| formula | space group | case | experimental value | functional | remark | result |
|---|---|---|---|---|---|---|
| trigonal Ga2PSb | P3m1, No. 156 | - | - | PBE | - | ρ 4.796 g/cm^3; mean nearest-neighbour (NN) spacing 2.470 Å; lattice parameter along the a axis 4.133 Å; lattice constant c 6.838 Å; average of the 4 shortest interatomic distances from the Ga site 2.546 Å |
| orthorhombic GdCrB4 | Pbam, No. 55 | - | - | PBE+U | - | lattice parameter along the a axis 5.973 Å; length of lattice vector b 11.54 Å; lattice constant c 3.478 Å |
| monoclinic In3ScN4 | Pm, No. 6 | - | - | PBE | doubtful: it includes the strain energy of another functional's geometry | enthalpy of formation -0.30 eV atom⁻¹ |
| CuAu-type copper indium sulfide | - | uniaxially strained by +1% along [100] | unstrained CuInS2 (I-42d): volume 21.20 Å³/atom (diffraction) | PBE | - | cell volume per atom 22.1 Å^3/atom |
| C40 tantalum disilicide | - | uniaxially strained by +3% along [1-100] | - | SCAN | - | electronic DOS in a window of about ±0.2 eV centered on the Fermi energy 0.328 states/eV per atom; energy difference ΔE with respect to the unstrained lattice 13.15 meV atom⁻¹; σ (uniaxial, tension positive) 9.517 GPa |
| SnGe | P63mc | - | - | PBE | - | ΔE relative to R-3m -61.11 meV atom⁻¹ |
| MgZnSn2O6 | R3 | - | - | rigid-ion Morse (force field) | - | single-crystal elastic constant C44 47.19 GPa; isotropic Poisson ratio (VRH) 0.312; speed of sound (longitudinal, polycrystalline) 6.159 km s⁻¹; transverse elastic wave velocity in the polycrystal 3.222 km s⁻¹; Debye temperature from elastic wave velocities 477.6 K |
| orthorhombic AgO2 | Cmcm, No. 63 | - | - | PBE+D3(BJ) | - | ρ 6.450 g/cm^3; mean nearest-neighbour (NN) spacing 2.039 Å; lattice parameter along the a axis 3.080 Å; length of lattice vector b 10.29 Å; lattice constant c 4.546 Å; average of the 4 shortest interatomic distances from the Ag site 2.040 Å |
| orthorhombic AgAuSn8 | C222, No. 21 | - | - | SevenNet-0 (machine-learned potential) | doubtful: it relaxed to a cell whose proportions differ from the given one's by over 8% | minimum optical phonon frequency ω_min at the Γ point (imaginary modes negative) 18.21 cm^-1 |
| Ag2AlGaSe4 | I-4 | - | - | LDA | - | cell volume per atom 23.6 Å^3/atom |
| R8 germanium | - | -0.75% (11-20) biaxial strain | - | PBE | - | electronic DOS in a window of about ±0.2 eV centered on the Fermi energy 0.128 states/eV per atom |
| tetragonal W2TiGeSi5 | I4mm, No. 107 | +3% (001) biaxial strain | - | r2SCAN+rVV10 | - | electronic DOS in a window of about ±0.2 eV centered on the Fermi energy 0.244 states/eV per atom |
| 1T-SnSSe | - | uniaxially strained by +2.4% along [11-20] | - | PET-MAD-S 1.6+D3(BJ) (machine-learned potential) | - | cell volume per atom 24.6 Å^3/atom |
| rhombohedral In4P2AsSb | R3m, No. 160 | - | - | r2SCAN | - | enthalpy of formation -0.30 eV atom⁻¹ |
| tetragonal LaAuCoGe2 | I-4m2, No. 119 | - | - | PET-OMat-S (machine-learned potential) | - | B0 98 GPa |
| hexagonal Ga4Se3S | P-6m2, No. 187 | - | - | PBE+D3(BJ) | doubtful | ρ 4.814 g/cm^3; lattice constant c 31.41 Å |
| AuBr (gold(I) bromide) | - | two-dimensional structure | - | PBE | - | ionization potential (IP) 5.83 eV |
| AgCu2Ni | F-43m | on the lattice of AgCu2Al | - | LDA | - | magnetic moment 0.00 μ_B/atom |
| trigonal PbCdS2 | P3m1, No. 156 | - | - | PBE | - | calculated E_gap 1.24 eV |
| tetragonal Sr2Ti2Sb2OF2 | I4/mmm, No. 139 | - | - | PBE | - | cell volume per atom 20.0 Å^3/atom |
| Li2PbNb2O7 | I4/mmm | - | - | PBE | without LO-TO splitting | highest-frequency Γ mode without LO–TO splitting 763 cm^-1 |
| α-SnS | Pnma | - | bulk modulus 38.68 GPa (polycrystal, 97% dense, ultrasonic speeds) | rev-vdW-DF2 | - | B0 32 GPa |
| trigonal Si6CGe5 | P3m1, No. 156 | -1.5% (0001) biaxial strain | - | PBEsol | - | out-of-plane strain normal to (0001) 0.653 % |
| rutile tin dioxide | - | +2% (110) biaxial strain | unstrained SnO2 (P42/mnm): volume 11.92 Å³/atom (diffraction) | AM05 | - | cell volume per atom 12.6 Å^3/atom |